According to r2SCAN+rVV10, cubic KMnF₃ has an atomic volume of 14.5 Å³/atom. Experimentally, it has a volume of 14.68 Å³/atom (240 K, diffraction). At the r2SCAN0 level, CaWO₄ [I4₁/a] shows a static εr of 9.8. As measured, it has a static permittivity of 10 (ceramic, microwave frequency). According to HSE06 hybrid DFT, Cs₂MgSn₃Se₈ [P2₁2₁2₁] (on the r2SCAN+rVV10 structure) has a theoretical band gap of 2.14 eV. In experiments on it, the band gap is 1.92 eV (orthorhombic). According to r2SCAN meta-GGA, chloropyromorphite (Pb₅(PO₄)₃Cl) has a formation energy of -2.04 eV atom⁻¹. At the G₀W₀@HSE06 level, Tl2Hg3Te4 [C2/c] (on the r2SCAN+rVV10 structure) shows a theoretical lowest direct bandgap of 1.52 eV. Experiment gives Tl2Hg3Te4 (C2/c) an optical gap of 0.9 eV (at an unstated temperature). According to PBE+U, 2H-MoSe₂ has an atomic volume of 24.0 Å³/atom. At the BLYP level, K2Ca(CO3)2 [R-3m] shows a C33 of 40.3 GPa, a C44 of 11.5 GPa and a C66 of 36.2 GPa. At the DFT-LDA level, half-Heusler TiCoSb [F4̄3m] shows a Ti spin moment of 0.00 μB and a Co spin moment of 0.00 μB.